Calculated properties

With r2SCAN, we obtain for tetragonal SnOsTaHf (P4/nmm, #129) a mean atomic volume of 20 Å3/atom.
With r2SCAN, we obtain for LiZr2Ge2PS (P4/nmm) a mean atomic volume of 17 Å3/atom.
Calculations on B1 SrS with r²SCAN+rVV10 yield a mean atomic volume of 27 Å3/atom. Experimentally, it has a volume of 27.14 Å³/atom (diffraction).
With HSE06, we obtain for cubic Ni3Zn2Mg4O9 (Fm-3m, #225) a mean atomic volume of 9 Å3/atom.
With PBEsol, we obtain for LiTiV2N4 (Cmmm) a mean atomic volume of 8 Å3/atom.
Calculations on triclinic Al15Ag16TlTe8S24 (P1, #1) with r²SCANh yield a mean atomic volume of 24 Å3/atom.
Calculations on tetragonal Zn4Sb2Te3 (P-4m2, #115) with r²SCAN+rVV10 yield a mean atomic volume of 30 Å3/atom.
Calculations on Fe4GeAs (P-62m) with r2SCAN yield a mean atomic volume of 16 Å3/atom.